Compound & Space group & System & expt. & Method & Result \\
\hline
rhombohedral lanthanum aluminum oxide & - & shear strain of +1.5% between the [1-100] and [11-20] directions & unstrained LaAlO3 (R-3c): band gap = 5.6 eV (single crystal, optical measurement) & QSGW & calculated direct band gap 6.183 eV \\
Mg2SnGeAs4 & I-4 & - & - & r2SCAN+rVV10+SOC & calculated direct band gap 1.019 eV \\
Ga4Al2P3As3 & P-4m2 & - & - & HSE06 hybrid DFT & calculated direct band gap 2.125 eV \\
orthorhombic indium monosulfide & - & - & smallest direct gap = 2.58 eV (orthorhombic, single crystal, 10 K, optical absorption) & DSH & calculated direct band gap 2.398 eV \\
AgAuRb2Te2 & C2/m & - & - & PBE0 & calculated direct band gap 3.013 eV \\
RbCsI2 & P4/mmm & - & - & HSE06 hybrid DFT & calculated direct band gap 4.765 eV \\
MgNb2O6 & Amm2 & - & MgNb2O6 (Pbcn): optical gap = 4.2 eV (single crystal, 15 K, optical absorption edge) & HISS & calculated direct band gap 6.127 eV; Voigt–Reuss–Hill shear modulus 19.92 GPa; isotropic Young's modulus in the Voigt–Reuss–Hill (VRH) scheme 54.09 GPa; VRH Poisson's ratio 0.358; vL (polycrystal) 5.190 km s⁻¹; S-wave velocity of the polycrystalline material 2.443 km s⁻¹ \\
Ga4Pb3BaO10 & P1 & - & - & GW (G₀W₀@r2SCAN) & calculated direct band gap 3.783 eV \\